DFT results

With HSE06, we obtain for Zn₅Se₂Te₃ in I-4m2 (ε_[001] = +3%, uniaxial) a calculated smallest direct gap of 1.750 eV.

With PBE0@PBE, we obtain for WMoTe₄ in P-6m2 ((0001) biaxial strain, ε = +1.5%) a calculated smallest direct gap of 1.966 eV.

With GW (G0W0@PBE), we obtain for GeSi₃O₈ in C2 a calculated smallest direct gap of 8.167 eV.

With PBE0@PBE, we obtain for HgZnS₂ in Cm ((010) biaxial strain, ε = +0.75%) a calculated smallest direct gap of 2.058 eV.

With GW (G0W0@PBE), we obtain for 4H-silicon carbide ((0001) biaxial strain, ε = +1.6%) a calculated smallest direct gap of 4.257 eV. In the lab, unstrained SiC (3C, F-43m) shows a smallest direct gap of 6.0 eV (298 K).

With PBE, we obtain for CdMgZn₂Se₂Te₂ in Cmm2 a calculated smallest direct gap of 0.872 eV.

With RPBE, we obtain for Ga₃AlO₆ in Cm a calculated smallest direct gap of 2.848 eV. Measurements on Al0.5Ga1.5O3 (alloy, monoclinic beta, C2/m) find a band gap of 5.15 eV (film, XPS energy loss onset).

With HSE06, we obtain for Hf₂TiGeO₈ in P2/m a calculated smallest direct gap of 3.846 eV.